DFT results

K3InAl4Te8 (space group Cc) was studied in DFT-r2SCAN, where its calculated minimum direct energy gap equals 2.22 eV.
Na3(BF4)F2 (space group I-4) was studied in r2SCAN+rVV10, where its net magnetic moment μ equals 0.0 μB/atom.
As measured, UO3 (P21) has a band gap of 2.17 eV (experimental value quoted from Idriss). Within DFT-HSE06, α-UO3 (space group P-3m1) is found to have a calculated minimum direct energy gap of 3.26 eV.
Ca2Mg2In (space group I4/mmm) was studied in r2SCAN, for the best-conducting or the mean polarisation, where its lowest plasmon excitation energy (polarization-averaged or polarized along the best-conducting direction) equals 10.45 eV.
AgTe (space group Pnma) (gap: HSE06, wavelength: 589, thickness: 30) was studied in r2SCAN with spin-orbit coupling, by independent particles and with the shift to HSE06's gap, where absorption reaches 1 per μm, where its absorption onset (α = 1 μm⁻¹) with SOC equals 0.79 eV.
Within DFT-r2SCAN, RbTi2N3 (space group P-3m1) (remark: without LO-TO splitting) is found to have a maximum zone-center phonon frequency (no LO-TO splitting) of 672 cm⁻¹.
In experiments on GeSe2 (amorphous), the density is 4.16 g/cm³ (293 K). cristobalite-like GeSe2 (space group I-42d) was studied in r2SCAN+D4, where its mass per unit volume equals 4.68 g cm⁻³ and its decomposition energy (negative if stable) equals -33 meV per atom.
K5V3F20 (space group P-1) was studied in DFT-r2SCAN, where its calculated minimum direct energy gap equals 1.99 eV.
Within DFT-r2SCAN, CsCaTaO4 (space group P21/m) is found to have an ε_∞ of 3.85, a lowest zone-center optical phonon frequency of 42 cm⁻¹ and a maximum zone-center phonon frequency with LO-TO splitting of 783 cm⁻¹.
Within optB86b-vdW, SnI2Cl6 (space group P-1) is found to have a net magnetic moment μ of 0.0 μB/atom.
Within DFT-r2SCAN, Cs2AuCl6 (space group Cmmm) is found to have a plasma energy ratio ħω_p(highest)/ħω_p(middle) from the r2SCAN meta-GGA of 12.0.
Ti2Ge2SbTe (space group P4mm) was studied in DFT-r2SCAN, where its line resistivity at 8 nm linewidth and 300 K (square cross-section, r2SCAN) equals 52.2 micro-ohm cm.
Zr3Te4 (space group P63/m) was studied in r2SCAN+rVV10, where its mass per unit volume equals 6.19 g cm⁻³, its decomposition energy (negative if stable) equals 1 meV per atom, its E_coh equals 5.07 eV per atom and its electronic density of states at the Fermi level N(E_F) equals 0.29 per eV per atom.
Within r2SCAN+rVV10, BeBrCl (space group C2/m) is found to have a frequency of the lowest-lying optical mode of 62 cm⁻¹, a maximum zone-center phonon frequency with LO-TO splitting of 648 cm⁻¹, a total width Δω of the hyperbolic spectral ranges of 167 cm⁻¹ and a lowest IR-active phonon frequency of 464 cm⁻¹.
Within DFT-r2SCAN, Ca4Rh3CuH12 (space group Im-3m) is found to have a formation energy of -0.6 eV per atom.
Within DFT-HSE06, NbO2I (space group Ama2) is found to have a calculated minimum direct energy gap of 1.81 eV.
Within DFT-r2SCAN, Li4CaN2 (space group I41/amd) is found to have a mean atomic volume of 13 Å³ per atom.
Tl2BaS2 (space group R-3m) was studied in DFT-HSE06, where its calculated E_gap equals 2.3 eV.
CsScSn2O6 (space group P-31m) was studied in r2SCAN+rVV10, where its pressure derivative of the average refractive index (dn/dP) equals 8.65 10⁻³ per GPa, its largest stress-optical coefficient equals 16.2 per TPa, its maximum acousto-optical figure of merit n⁶p²/(ρv³) for longitudinal sound waves equals 9.57 10⁻¹⁵ s³/kg and its highest value of the Brillouin figure n⁷p²/(ρv) equals 136.3 10⁻⁹ m² s/kg.
Within DFT-HSE06, AgLuSe2 (space group P212121) is found to have a calculated E_gap of 2.1 eV.
Mg2SnO4 (space group Cmmm) was studied in DFT-r2SCAN, where its m_e* equals 0.36 mₑ.
Within DFT-PBEsol, LiGeBr3 (space group R-3) is found to have a mass per unit volume of 4.10 g cm⁻³.
YAg4In (space group F-43m) was studied in DFT-r2SCAN, where its net magnetic moment μ equals 0.0 μB/atom.
Within r2SCAN+rVV10, CsSnIBr2 (space group Pmc21) is found to have a mass per unit volume of 4.44 g cm⁻³ and an E_coh of 2.99 eV per atom.